First-principles data

| Formula | Space group | Case | experiment | Theory | Calculated E_g (direct) [eV] |
|---|---|---|---|---|---|
| rhombohedral cadmium(II) chloride | R-3m, rhombohedral | - | band gap = 6.4 eV (single crystal, near-normal-incidence reflectance) | DFT-LDA | 3.334 |
| calcite LuBO3 | R-3c | - | - | DFT-LDA | 5.282 |
| zinc-blende InP | F-43m | -0.5% biaxial strain in the (001) plane | unstrained InP (F-43m): band gap = 1.3 eV (300 K) | GW (G₀W₀@PBE) | 1.181 |
| rock-salt BaTe | Fm-3m | -2% biaxial strain in the (110) plane | - | mBJ | 2.450 |
| cubic sodium telluride | Fm-3m, cubic | biaxially strained by -1.6% in the (001) plane | - | PBE0@PBE | 3.568 |
| rhombohedral barium carbonate | R3m, rhombohedral | uniaxial ε_[0001] = +4.5%, ε_⊥ = 0 | - | GW (G₀W₀@PBE) | 6.876 |
| aluminum arsenide | - | - | smallest direct gap = 3.14 eV (zincblende, 300 K, transmission) | GGA-PBE | 2.076 |
| trigonal GaAl2As3 | P3m1, trigonal | - | - | HSE06@PBE | 1.870 |
| c-boron nitride | - | -2.4% uniaxial deformation along [110] | BN (hexagonal layered, P63/mmc): smallest direct gap = 6.36 eV (film, 300 K, photocurrent excitation spectroscopy) | DFT-LDA | 8.379 |
| wurtzite silicon carbide | - | +3% equibiaxial strain in (0001), other strain components zero | unstrained SiC (cubic, F-43m): smallest direct gap = 6.0 eV (300 K) | WC | 3.521 |
| rhombohedral ordered Sn0.25Si0.75 | R3m, rhombohedral | - | - | HSE06@PBE | 0.905 |
| Ba2CuO2Cl | R-3m | +1% uniaxial strain along [0001] | - | HSE | 3.967 |